compound	space group	theory	result	experiment
hcp elemental magnesium	-	r2SCANh	V/N 22.6 Å3/atom	volume 23.24 Å³/atom (diffraction)
KBOC	No. 160	HSEsol	calculated lowest direct bandgap 6.89 eV	-